CeNi9Si4 (I4/mcm): theory against experiment

Volume. Calculations give 12.15 Å³/atom with r2SCAN meta-GGA. In the lab it is 12.59 Å³/atom (diffraction).

Band gap. Calculations give 0.00 eV with r2SCAN meta-GGA. Measurements give 0 eV (a metal, no gap).